First-principles data

r2SCAN+U run on CsCrF3 (P4/mmm) finished: largest atomic moment = 3.20 μB, magnetisation = 0.00 T, lead of parallel spins over the best other order = -10 meV per magnetic atom
DFT (r2SCAN) run on LiMg₅Mn₂Se₈ (I4̄m2) finished: formation energy = -1.23 eV/atom
hybrid DFT (HSE06) run on LiNiF₄ (P4̄2₁m) finished: largest atomic moment = 0.90 μB, magnetisation = 0.19 T, lead of parallel spins over the best other order = 0.0 meV per magnetic atom
DFT (r2SCAN) run on K2VO2(AsO4) (Pmc21) finished: density = 3.22 g/cm³, energy above competing phases = -5 meV/atom, cohesive energy = 4.74 eV/atom
HSE06 with spin-orbit coupling run on La2BiH3 (P-3m1) finished: excess of the least direct gap over the band gap by HSE06 with spin-orbit coupling = 0.53 eV, narrowing of HSE06's band gap by spin-orbit coupling = 0.34 eV
r2SCAN+rVV10 run on K₂S₂O₅ (P2₁/m) finished: calculated band gap = 3.77 eV
r2SCAN+rVV10 run on CuAuI₂ (P4̄2m) finished: net magnetic moment = 0.00 μB/atom
DFT-PBE run on Rb₃YH₆ (P2₁/c) finished: density = 2.54 g/cm³, energy above competing phases = 89 meV/atom, cohesive energy = 2.26 eV/atom
vdW-DF-cx run on ZrAs₂SeS₄ (C2), ISPIN = 1 finished: volume = 23.0 Å³/atom
mBJ run on KCaBi (Pnma) finished: calculated excess of the least direct gap over the band gap in mBJ = 0.00 eV
DFT (r2SCAN) run on defect chalcopyrite CdGa₂Te₄ (I4̄) finished: calculated least direct gap = 1.57 eV
hybrid DFT (HSE06) run on NaAlVF₆ (Imma) finished: calculated band gap = 3.52 eV
r2SCAN+rVV10 run on Rb₂(OH)₂·H₂O (Amm2) finished: volume = 12.2 Å³/atom
r2SCAN+U+rVV10 run on V₂O₂(SO₄)₃ (C2) finished: formation energy = -1.68 eV/atom
DFT (r2SCAN) run on NaCl (I4/mmm) finished: volume = 33.9 Å³/atom; vs measured: NaCl (Fm-3m): volume = 22.19 Å³/atom (diffraction)
r2SCAN+rVV10 run on KNb₂Se₄ (Pmm2) finished: largest atomic moment = 0.28 μB, magnetisation = 0.04 T, size of the spin polarisation at Fermi level = 11 %, lead of parallel spins over the best other order = 6 meV per magnetic atom
DFT (r2SCAN) run on LiCuAl2Se4 (I-4) finished: formation energy = -1.00 eV/atom
DFT-PBEsol run on Sm₃Bi₅ (I4/mmm) finished: energy to lift an f electron into the empty bands, in the Hubbard-I limit = 6.1 eV
DFT-PBE run on W₃SbS₄Br (P31m) finished: volume = 24.9 Å³/atom
HSE06+D3 run on ordered Mg₂.₅Zn₀.₅Bi₂ (P3m1) finished: density = 6.69 g/cm³, energy above competing phases = 19 meV/atom
r2SCAN+rVV10 run on TlCuFe₂O₄ (Fmm2) finished: formation energy = -1.11 eV/atom
DFT (r2SCAN) run on BaSrHf₂O₆ (I4̄2m) finished: formation energy = -3.64 eV/atom
DFT (r2SCAN) run on CsPbPS₄ (Pnma) finished: formation energy = -0.85 eV/atom
DFT (r2SCAN) run on Li₄Pt₂SnSi (P4̄m2) finished: formation energy = -0.69 eV/atom